Calculated properties

mercuric oxide (HgO) in #59
functional: DFT (PBEsol)
average volume per atom: 17.6 A^3/atom
expt.: HgO (Imm2): volume = 16.13 Å³/atom (diffraction)

Ti-Ir-Ag compound Ti₂IrAg in #123
functional: DFT (PBEsol)
softest optical mode frequency at q = 0 (negative if unstable): -90.00 1/cm

Cd₄ZnSeTe₄ in #119, -1.5% biaxial strain parallel to (001)
functional: Stillinger-Weber (force field)
average volume per atom: 31.0 A^3/atom

Sn₃TaC (tin tantalum carbide) in #221
functional: r2SCAN meta-GGA
calculated electronic band gap: 0.00 eV

MgCoGe (magnesium cobalt germanide) in #129, +1.5% biaxial strain parallel to (001)
functional: optPBE-vdW
softest optical mode frequency at q = 0 (negative if unstable): 132.3 1/cm

Ba₂MgAl₂As₄ (barium magnesium aluminum arsenide) in #12
functional: HSE03
calculated smallest direct gap: 1.016 eV

discandium carbide (Sc₂C) in #166
functional: DFT (PBEsol)
average volume per atom: 17.3 A^3/atom

gallium phosphide (GaP) in #205
functional: r2SCAN meta-GGA
formation energy from the elements: -0.34 eV atom⁻¹
expt.: GaP (F-43m): formation enthalpy = -101 kJ/mol, or -0.523 eV/atom